- BaTe (space group Pm-3m), -1.5% biaxial strain in the (001) plane, other dimensions held: PBEsol calculated band-gap energy 0.47 eV
- BaCaTiSnO₆ (space group F4̄3m, no. 216): HSE06 cell volume per atom 12.7 Å3/atom
- YbIn₂Sb₂ (space group P3̄m1, no. 164), at the lattice parameters of YbCd₂Sb₂: HSE06 calculated band-gap energy 0.00 eV
- MgLaPd2Ga (space group I-4m2): PBEsol elastic constant C33 122.3 GPa, elastic constant C44 22.00 GPa, isotropically averaged Drude plasma energy 4.676 eV, Drude plasma frequency for light polarized in the basal plane 4.984 eV, ħω_p,c 3.991 eV, product of resistivity and electron mean free path, averaged over directions 12.85 10⁻¹⁶ Ω m²
- ordered Cd₀.₄Hg₀.₄Zn₀.₂S (space group R3m, no. 160), ε_biax = +1.5% in the (0001) plane: PET-OMAD-S (machine-learned potential) (remark: without LO-TO splitting) maximum zone-center phonon frequency (no LO-TO splitting) 312 cm⁻¹
- TiSeTe (space group P3̄m1, no. 164): LDA cell volume per atom 21.9 Å3/atom
- AlGeO₃ (space group P3̄1m, no. 162): PBEsol Debye temperature from elastic wave velocities 601.3 K
- K₃NbSe₄ (space group I4̄3m, no. 217): PBEsol cell volume per atom 31.3 Å3/atom
- BeZnCd2Se4 (space group P-42m): r2SCAN+D4 formation energy -0.78 eV/atom
- Ti₂SeO (space group P6̄2m, no. 189): HSE06 DOS within ~0.4 eV of EF 0.104 states/eV per atom, maximum zone-centre phonon frequency ω_max of the modelled cell 446.4 cm⁻¹
- NaCl-type GaTe, (001) biaxial strain, ε∥ = +2.25%, ε⊥ = 0: r2SCAN (remark: without LO-TO splitting) maximum zone-center phonon frequency (no LO-TO splitting) 87 cm⁻¹ [experiment: unstrained GaTe (C2/m): highest zone-centre phonon = 284 cm⁻¹ (Raman scattering)]
- BaZn₂Ni (space group R3m, no. 160): PBEsol formation energy -0.18 eV/atom
- ordered In₀.₅Ga₀.₅S (space group P3m1, no. 156): r2SCAN+D3(BJ) electron effective mass m* 0.20 m₀
- Mo2NiB2 (space group Immm): LDA DOS within ~0.2 eV of EF 0.377 states/eV per atom
- Mg₅Pd (space group P4/mmm, no. 123): SCAN formation energy -0.28 eV/atom
- SrAl₂Sb₂ (space group R3̄m, no. 166): HSE06 calculated minimum direct energy gap 0.923 eV
- BFCl₂ (space group Cmcm, no. 63), external pressure of 1.5 GPa: rVV10 min. optical phonon freq. at Γ (imag. as negative) 48.28 cm⁻¹
- ordered GeS₀.₂Se₀.₆Te₀.₂ (space group R3m, no. 160): PET-OMAD-S (machine-learned potential) min. optical phonon freq. at Γ (imag. as negative) 41.76 cm⁻¹, average lattice thermal conductivity at room temperature 1.453 W/(m K), lattice thermal conductivity perpendicular to the c axis at room temperature 1.622 W/(m K), κL,c(300 K) 1.113 W/(m K), κl,avg (300 K, no isotope scattering) 1.461 W/(m K)
- NbNi₂ (space group Cmcm, no. 63): rSCAN DOS within ~0.2 eV of EF 0.594 states/eV per atom
- Heusler ZrAu2In (space group Fm-3m): WC calculated band-gap energy 0.00 eV
- tetragonal MoO₂, [110]–[001] shear strain: +3.6%: SevenNet-l3i5 (machine-learned potential) E_strained − E_unstrained 1.464 meV atom⁻¹, τ_shear 1.366 GPa
- RbK₂F₃ (space group Immm, no. 71): LDA calculated band-gap energy 4.84 eV
- ordered Ba₀.₇₅Sr₀.₂₅C₂ (space group C2, no. 5): PBEsol ε∞ (isotropic average) 3.748, long-wavelength index of refraction (isotropic average) 1.936
- IrAlS (space group Pmn21): r2SCAN min. optical phonon freq. at Γ (imag. as negative) 94.94 cm⁻¹, average lattice thermal conductivity at room temperature 21.06 W/(m K), κl,avg (300 K, no isotope scattering) 21.33 W/(m K)
- Ta3CuAl2 (space group Pm): optB88-vdW DOS within ~0.2 eV of EF 0.574 states/eV per atom
- CaScSe₂ (space group P4/mmm, no. 123): PET-OMAD-S (machine-learned potential) Hill shear modulus 41.14 GPa, polycrystalline Young's modulus (Hill) 103.1 GPa, elastic constant C11 118.7 GPa, elastic constant C12 70.05 GPa, elastic constant C13 20.60 GPa, elastic constant C33 166.6 GPa
- ordered Zr₀.₅Ti₀.₅VSi (space group P4mm, no. 99), at the lattice parameters of ZrTiTa₂Si₂: HSE06 calculated band-gap energy 0.00 eV
- Ta₂Mo₃ (space group R3̄m, no. 166), at the lattice parameters of V₂Mo₃: MS1 DOS within ~0.2 eV of EF 0.467 states/eV per atom
- BaLaS₂F (space group P4/nmm, no. 129), ε_biax = -1% in the (100) plane: HSE06 cell volume per atom 25.8 Å3/atom
- RbNaS (space group F4̄3m, no. 216): HLE17 electron effective mass m* 0.41 m₀
- half-Heusler TiPtGe (space group F-43m), +3% biaxial strain in the (110) plane: SCAN+rVV10 calculated band-gap energy 0.89 eV
- Ba₂CdH₆ (space group P3̄m1, no. 164): HSE06 calculated band-gap energy 2.35 eV